Simulation summary

When K3VO4 (I-42m) is measured, the volume is 17.82 Å³/atom (diffraction). When K3VO4 (I-42m) is calculated with r²SCAN, the average volume per atom is 18.5 Å³ per atom.